Computed values

At the MACE-MPA-0 (machine-learned potential) level, IrV<sub>3</sub> (Fm-3m) shows a volume per atom of 13.6 Å3/atom. When IrV3 (Pm-3n) is measured, the volume is 13.70 Å³/atom (diffraction). At the PET-OMat-S (machine-learned potential) level, Ti4CoIr3 (Cmmm) shows a volume per atom of 14.7 Å3/atom. According to PBEsol, Ta3Pd (Pm-3n) has a volume per atom of 16.9 Å3/atom. At the LDA level, InGeGaTe3 (Fmm2) shows a volume per atom of 26.4 Å3/atom.